{"formula": "TiV2NbO8", "sg": "P2/m", "case": "at 5 gigapascals", "xc": "LDA", "volume [Å³ per atom]": 9.9}
{"formula": "Ge2N2O", "sg": "Cmc21", "experimental value": "volume = 13.68 Å³/atom (diffraction)", "xc": "LDA", "volume [Å³ per atom]": 13.3}
{"formula": "Ag8Ge", "sg": "I4/mmm", "xc": "HSE", "volume [Å³ per atom]": 17.7}
{"formula": "Li4NpO5", "sg": "I4/m", "xc": "BEEF-vdW", "volume [Å³ per atom]": 10.1}
{"formula": "TaNb2WC4", "sg": "R3m", "xc": "OFR2", "volume [Å³ per atom]": 10.9}
{"formula": "Hf2Zr2C3O", "sg": "R-3m", "case": "at 15 gigapascals", "xc": "GGA-PBEsol", "volume [Å³ per atom]": 11.6}
{"formula": "PbZnS2", "sg": "P4/mmm", "xc": "r²SCAN", "volume [Å³ per atom]": 21.8}
{"formula": "BaPbSc4O8", "sg": "F-43m", "xc": "SevenNet-0 (machine-learned potential)", "volume [Å³ per atom]": 15.1}
{"formula": "Zr3NbCN3", "sg": "Amm2", "xc": "TM", "volume [Å³ per atom]": 11.9}
{"formula": "WTi2Ge2Si4", "sg": "C2/m", "xc": "r²SCAN", "volume [Å³ per atom]": 14.5}
{"formula": "Hf3ZrO8", "sg": "I-42m", "case": "+1% biaxial strain in the (001) plane", "xc": "r²SCAN", "volume [Å³ per atom]": 11.3}
{"formula": "NaScAg2Cl6", "sg": "R3", "case": "at 3 gigapascals", "xc": "HSE", "volume [Å³ per atom]": 22.6}
{"formula": "PtPd2Zn6", "sg": "C2/m", "xc": "HISS", "volume [Å³ per atom]": 14.2}
{"formula": "Fe6CoPt2Ni", "sg": "P4mm", "xc": "GGA-PBEsol", "volume [Å³ per atom]": 12.0}
{"formula": "CoAu3Al4", "sg": "P-3m1", "xc": "HSE", "volume [Å³ per atom]": 17.0}
{"formula": "NbVO5", "sg": "Cc", "case": "+1% uniaxial strain along [010]", "xc": "PET-OMAD-S (machine-learned potential)", "volume [Å³ per atom]": 11.2}
{"formula": "Sr2RuAlS6", "sg": "Fm-3m", "xc": "r²SCAN", "volume [Å³ per atom]": 20.8}
{"formula": "TaPt", "sg": "Pm-3m", "xc": "GGA-PBEsol", "volume [Å³ per atom]": 16.6}
{"formula": "Ru3Cd7", "sg": "Im-3m", "xc": "r²SCAN", "volume [Å³ per atom]": 20.6}
{"formula": "silver pyrosilicate (Ag6Si2O7)", "sg": "P2/c", "case": "[010] axis strained uniaxially by +1.5%", "experimental value": "unstrained Ag6Si2O7 (P2/c): volume = 13.57 Å³/atom (diffraction)", "xc": "GGA-PBEsol", "volume [Å³ per atom]": 13.2}
{"formula": "carbon dioxide (CO2)", "sg": "P42/mnm", "case": "at 0.5 gigapascals", "experimental value": "CO2 (Pa-3) at ambient pressure: volume = 14.82 Å³/atom (150 K, diffraction)", "xc": "LDA", "volume [Å³ per atom]": 11.5}
{"formula": "Y4BiSb3", "sg": "Cmmm", "xc": "GGA-PBEsol", "volume [Å³ per atom]": 29.0}
{"formula": "Li2ZnGeSe4", "sg": "Pmn21", "experimental value": "Li2ZnGeSe4 (Pc): volume = 23.15 Å³/atom (296 K, diffraction)", "xc": "r²SCAN", "volume [Å³ per atom]": 23.3}
{"formula": "actinium oxide (Ac2O3)", "sg": "P-3m1", "case": "biaxially strained by -3% in the (0001) plane", "experimental value": "unstrained Ac2O3 (P-3m1): volume = 18.16 Å³/atom (diffraction)", "xc": "OFR2", "volume [Å³ per atom]": 17.5}